DFT results

## Hf3SnSe7Te (P3m1, no. 156)
TM results
average DOS within approximately ±0.4 eV of the Fermi level: 0.167 states/eV per atom

## Zr2NbNi4Si4 (Imm2, no. 44)
DFT-r2SCAN results
average DOS within approximately ±0.4 eV of the Fermi level: 0.476 states/eV per atom

## ZrW2 (P6_3/mmc, no. 194), on the lattice of TiW2
r2SCAN+SOC results
average DOS within approximately ±0.4 eV of the Fermi level: 0.539 states/eV per atom

## Ag3Cd2BiO6 (C2/m, no. 12)
DFT (LDA) results
average DOS within approximately ±0.4 eV of the Fermi level: 0.254 states/eV per atom

## Sn6S5 (C2/m, no. 12), -1.6% uniaxial strain along [001]
DFT-PBEsol results
average DOS within approximately ±0.4 eV of the Fermi level: 0.290 states/eV per atom
energy difference ΔE with respect to the unstrained lattice: 0.629 meV atom⁻¹
σ_uniaxial (tensile > 0): -0.535 GPa

## Ni6Pd2Sn3Sb (Pmm2), +1% uniaxial strain along [001]
DFT-r2SCAN results
average DOS within approximately ±0.4 eV of the Fermi level: 0.620 states/eV per atom
energy difference ΔE with respect to the unstrained lattice: 0.701 meV atom⁻¹
σ_uniaxial (tensile > 0): 1.393 GPa

## CrBiTe2 (R-3m, no. 166), at 3 GPa
DFT-r2SCAN results
average DOS within approximately ±0.4 eV of the Fermi level: 0.294 states/eV per atom
max. atomic spin moment ms: 3.099 Bohr magnetons

## pyrochlore PbSnO3
DFT (LDA) results
average DOS within approximately ±0.4 eV of the Fermi level: 0.564 states/eV per atom

## CrPt (Pmma)
DFT-PBEsol results
average DOS within approximately ±0.4 eV of the Fermi level: 0.874 states/eV per atom
max. atomic spin moment ms: 1.514 Bohr magnetons
lab value: CrPt (P4/mmm): ordered moment 2.24 μB (for Cr, neutron diffraction)

## MnPtTe (R3m, no. 160), -1% uniaxial strain along [1-100]
DFT-r2SCAN results
average DOS within approximately ±0.4 eV of the Fermi level: 0.174 states/eV per atom
max. atomic spin moment ms: 4.291 Bohr magnetons

## LaAsSb (P4/nmm)
DFT-HSE06 results
average DOS within approximately ±0.4 eV of the Fermi level: 0.579 states/eV per atom

## Y5Ge2O12 (C2/m, no. 12), -1.2% uniaxial strain along [100]
DFT-PBEsol results
average DOS within approximately ±0.4 eV of the Fermi level: 0.658 states/eV per atom
energy difference ΔE with respect to the unstrained lattice: 1.284 meV atom⁻¹
σ_uniaxial (tensile > 0): -2.535 GPa

## Ag3AlF8 (C222, no. 21), -2% uniaxial strain along [100]
AM05 results
average DOS within approximately ±0.4 eV of the Fermi level: 0.532 states/eV per atom

## La4CoPdSn8 (Cm, no. 8)
BEEF-vdW results
average DOS within approximately ±0.4 eV of the Fermi level: 0.610 states/eV per atom

## NbPt3S3Se5 (P3m1), +0.75% uniaxial strain along [0001]
r2SCAN+D3(BJ) results
average DOS within approximately ±0.4 eV of the Fermi level: 0.292 states/eV per atom
energy difference ΔE with respect to the unstrained lattice: 0.078 meV atom⁻¹
σ_uniaxial (tensile > 0): 0.183 GPa

## Sc5Hf3As8 (R-3m)
DFT-r2SCAN results
average DOS within approximately ±0.4 eV of the Fermi level: 0.322 states/eV per atom

## Mn3Pd5 (P4/mmm), no spin
revTPSS results
average DOS within approximately ±0.4 eV of the Fermi level: 1.633 states/eV per atom

## TaWMo2S8 (Cm), -3.6% biaxial strain in the (100) plane
DFT-r2SCAN results
average DOS within approximately ±0.4 eV of the Fermi level: 0.281 states/eV per atom

## Pd3Te8 (R-3)
optB88-vdW results
average DOS within approximately ±0.4 eV of the Fermi level: 0.539 states/eV per atom

## CsLiCdF6 (P-31c, no. 163)
mTASK results
average DOS within approximately ±0.4 eV of the Fermi level: 0.609 states/eV per atom

## MgCdRh8Zn4Sn2 (I4/mmm, no. 139)
HISS results
average DOS within approximately ±0.4 eV of the Fermi level: 0.247 states/eV per atom

## CaCu4P2 (P4_2/mnm, no. 136)
DFT-r2SCAN results
average DOS within approximately ±0.4 eV of the Fermi level: 0.180 states/eV per atom

## Ta2MnPd9 (I4/mmm), I4/mmm order with 67% unlike pairs
DFT-PBEsol results
remark: not the ground state
average DOS within approximately ±0.4 eV of the Fermi level: 0.521 states/eV per atom
spin polarization near EF: 5.16 %
GH: 100.5 GPa
Hill Young's modulus EH: 261.3 GPa
largest normal-mode wavenumber at the simulation cell's Brillouin-zone center: 244.8 cm⁻¹
max. atomic spin moment ms: 4.190 Bohr magnetons

## Mn5CoSn6 (Immm, no. 71)
DFT-HSE06 results
average DOS within approximately ±0.4 eV of the Fermi level: 0.348 states/eV per atom
spin polarization near EF: 1.67 %
max. atomic spin moment ms: 4.161 Bohr magnetons